Computed values

Q: What does rev-vdW-DF2 give for a 2D sheet of P-gold(I) bromide (4 layers)?
A: The valence band maximum below the vacuum level is 5.49 eV.

Q: What does rev-vdW-DF2 give for a 2D sheet of ordered Hf0.75Zr0.25Se2 (P2/m) (1 layer)?
A: The valence band maximum below the vacuum level is 5.79 eV.

Q: What does PBE+D3(BJ) give for a 2D sheet of C3F2K2O9Pb3 (P63/mmc) (2 layers)?
A: The valence band maximum below the vacuum level is 5.10 eV.

Task: estimate the r2SCAN+rVV10 result for the As2Ga3P (1 0 0) surface (I-4m2) (8.0 Å film).
Answer: valence band maximum below the vacuum level 5.30 eV

Task: estimate the HSE06 hybrid DFT result for the ordered AlSb0.5P0.5 (11-20) surface (R3m) (4.1 Å film).
Answer: valence band maximum below the vacuum level 6.01 eV

Q: What does DFT (PBE) give for the AlGaInSb3 (11-20) surface (P3m1) (6.7 Å film)?
A: The valence band maximum below the vacuum level is 4.72 eV.

Task: estimate the DFT (PBE) result for the Al3As2Sb (1 0 0) surface (Imm2) (4.1 Å film).
Answer: valence band maximum below the vacuum level 5.27 eV

Q: What does r2SCAN+D3(BJ) give for a 2D sheet of GaInSSe (R3m) (3 layers) (remark: doubtful)?
A: The valence band maximum below the vacuum level is 6.40 eV.

Task: estimate the DFT (PBE) result for a (1 1 0) slab of orthorhombic tridymite (silica) (C2221) (4.4 Å film).
Answer: valence band maximum below the vacuum level 8.32 eV
Experimentally, SiO2 (amorphous) has an ionisation energy of 9.4 eV.

Q: What does RPBE give for a sheet of AsN (Cmc21) (3 layers)?
A: The valence band maximum below the vacuum level is 4.82 eV.

Task: estimate the PBE+D3 result for the β-gallium oxide (1 0 0) surface (C2/m) (11.9 Å film).
Answer: valence band maximum below the vacuum level 6.99 eV

Task: estimate the r2SCAN meta-GGA result for the (11-20) surface of Al2PAs (R3m) (5.9 Å film).
Answer: valence band maximum below the vacuum level 5.67 eV

Q: What does AM05 give for a 2D sheet of Ga6Se5Te (remark: doubtful)?
A: The valence band maximum below the vacuum level is 5.47 eV.

Task: estimate the HSE06+D3(BJ) result for the cesium iodide (0 0 1) surface (Fm-3m) (15.6 Å film).
Answer: valence band maximum below the vacuum level 6.13 eV
When CsI (Pm-3m) is measured, the ionisation energy is 6.45 eV (photoelectric threshold).

Q: What does HSE06@PBE give for a sheet of InGaS2 (R3m) (1 layer) (remark: doubtful)?
A: The valence band maximum below the vacuum level is 7.06 eV.

Q: What does PBE0@PBE give for the (010) surface of NaNO2 (Imm2) (13.6 Å film)?
A: The valence band maximum below the vacuum level is 7.95 eV.

Q: What does DFT (PBE) give for the aluminum antimonide (1 1 0) surface (8.8 Å film)?
A: The valence band maximum below the vacuum level is 4.86 eV.
In the lab, the (110) surface of AlSb (F-43m) shows an ionisation energy of 5.22 eV ((110) face).

Task: estimate the r2SCAN meta-GGA result for the AuITe (0 0 1) surface (P21/c) (10.7 Å film).
Answer: valence band maximum below the vacuum level 6.20 eV

Task: estimate the DFT (PBEsol) result for the Ge2SbV (11-20) surface (R3m) (3.6 Å film).
Answer: valence band maximum below the vacuum level 4.77 eV

Q: What does r2SCAN meta-GGA give for the zinc-blende aluminum nitride (1 1 0) surface (7.7 Å film)?
A: The valence band maximum below the vacuum level is 5.70 eV.
In experiments on AlN (P63mc), the ionisation energy is 9.5 eV (air-exposed epitaxial film, unchanged after sputter and anneal, synchrotron ARUPS).

Task: estimate the HSE06@PBE result for the ordered Hf0.5Zr0.5O2 (0 0 1) surface (P21) (10.5 Å film).
Answer: valence band maximum below the vacuum level 4.99 eV

Q: What does HSE06@PBE give for the (110) surface of MgCdO2 (P4/mmm) (9.2 Å film)?
A: The valence band maximum below the vacuum level is 5.44 eV.

Q: What does DFT (PBE) give for the ordered InP0.8As0.2 (1 0 0) surface (Imm2) (6.4 Å film)?
A: The valence band maximum below the vacuum level is 5.15 eV.

Task: estimate the PBE0@PBE result for the gallium nitride (10-10) surface (11.0 Å film).
Answer: valence band maximum below the vacuum level 6.91 eV
As measured, GaN (P63mc) has an ionisation energy of 7.5 eV (p-type; sum of electron affinity and band gap).